Calculated properties

HfWC2 (space group R-3m) by DFT (LDA) → theoretical density 14.76 g/cm^3, average distance from each atom to its closest neighbor 2.196 Å, lattice constant a 3.129 Å, c 15.38 Å, average nearest-neighbor distance at the 6-coordinate Hf site 2.254 Å
Ge2STe (space group Cm), biaxially strained by -2% in the (001) plane by DFT (r2SCAN) → perpendicular strain ε⊥ along the (001) normal 1.797 %
RbInSe (space group Cmcm), in the RbAuSe lattice by DFT-PBE → average distance from each atom to its closest neighbor 3.037 Å, average nearest-neighbor distance at the 2-coordinate In site 3.004 Å
SnSiO4 (space group P2), uniaxially strained by -1.5% along [100] by DFT-PBEsol → largest Si–ligand distance in the first coordination shell 1.651 Å, strain averaged over the two transverse directions 0.632 %
Hf2ZrGeSe8 (space group R3m) by DFT-PBEsol → volume 21.5 Å^3/atom
ZrO2 (space group P42/nmc) by WC → theoretical lowest direct band-gap energy E_dir 4.114 eV [lab value: ZrO2 (tetragonal, P42/nmc): smallest direct gap = 5.87 eV (film, nanostructure, 5 nm layers in Al2O3 nanolaminate, Al2O3 absorption subtracted, optical transmission and reflection)]
W (space group Im-3m) by RPBE → volume 16.3 Å^3/atom [lab value: volume = 15.85 Å³/atom (298 K, diffraction)]
Ba4PdO6 (space group R-3c), biaxially strained by +2.4% in the (10-10) plane by LAK → directional harmonic mean hole mass ⟨1/mh*⟩⁻¹ 1.530 m_0, E_strained − E_unstrained 8.527 meV per atom, average in-plane stress (tensile positive) 3.292 GPa
CdCo3O4 (space group Cm) by DFT-PBEsol (remark: not the ground state) → volume 12.0 Å^3/atom
TiMoS4 (space group P-6m2) by DFT (LDA) → volume 17.2 Å^3/atom
Rb2WHgF6 (space group Fm-3m) by SevenNet-l3i5 (machine-learned potential) → C11 31.28 GPa, C12 7.12 GPa, C44 -5.79 GPa
4H-silicon carbide (space group P6_3mc), biaxially strained by +0.5% in the (10-10) plane by GFN1-xTB (tight binding) → volume 11.4 Å^3/atom [lab value: unstrained SiC (R3m): volume = 10.35 Å³/atom (diffraction)]